Compound; Symmetry; System; Functional; Remark; Result; expt.
HfTiZnIn; P4mm; (001) in-plane biaxial strain of +2.4%, no out-of-plane cell relaxation; HSE06; doubtful: differences from other cells or methods may come from unequal k-meshes, smearings or other settings; lowest optical phonon frequency at Γ (imaginary shown as negative) 91.22 1/cm; -
Hg2GeTe4; I-4; -; SevenNet-l3i5 (machine-learned potential); -; lowest optical phonon frequency at Γ (imaginary shown as negative) 34.33 1/cm; -
BaPt4Cd; F-43m; -1% biaxial strain in the (001) plane; HSE06; -; lowest optical phonon frequency at Γ (imaginary shown as negative) 63.27 1/cm; -
AlB2-type ScZn2; -; biaxial ε_∥ = -3%, (0001) plane; PBEsol; -; lowest optical phonon frequency at Γ (imaginary shown as negative) 113.5 1/cm; -
Be4CdTe5; I-4m2; +1.6% uniaxial strain along [001], other dimensions held; GFN1-xTB (tight binding); -; lowest optical phonon frequency at Γ (imaginary shown as negative) 48.17 1/cm; -
rutile germanium oxide; P42/mnm; [001], [110] shear strain component = +3%; HSE06; -; lowest optical phonon frequency at Γ (imaginary shown as negative) 172.8 1/cm; -
Li2PbGeS4; I-42m; -; PBEsol; -; "lowest optical phonon frequency at Γ (imaginary shown as negative) 40.77 1/cm; ⟨ε_∞⟩ 7.888; long-wavelength index of refraction (isotropic average) 2.808; signed birefringence (n_ε − n_ω) 0.040"; -
akimotoite (magnesium metasilicate); -; -; PBEsol; -; "lowest optical phonon frequency at Γ (imaginary shown as negative) 279.4 1/cm; ⟨ε_∞⟩ 3.205; long-wavelength index of refraction (isotropic average) 1.790"; "MgSiO3 (Pbca): electronic permittivity 2.76 (along a, 60 K, polarised infrared reflectance); MgSiO3 (enstatite (orthorhombic)): refractive index 1.65 (at 589 nm, single value)"
NbInO2; R-3m; cell parameters taken from VInO2; MACE-MPA-0 (machine-learned potential); -; lowest optical phonon frequency at Γ (imaginary shown as negative) 48.88 1/cm; -
MgB2C2; Pnnm; [010], [001] shear strain component = +5.4%; PBEsol; -; "lowest optical phonon frequency at Γ (imaginary shown as negative) 144.2 1/cm; ⟨ε_∞⟩ 8.799; long-wavelength index of refraction (isotropic average) 2.966"; -
AsP; P-3m1; P = 2 GPa; r²SCAN+D3(BJ); -; lowest optical phonon frequency at Γ (imaginary shown as negative) 53.14 1/cm; -
wolframite-type scandium orthotantalate; -; biaxial ε_∥ = +1.5%, (010) plane; SevenNet-0 (machine-learned potential); -; lowest optical phonon frequency at Γ (imaginary shown as negative) 95.88 1/cm; -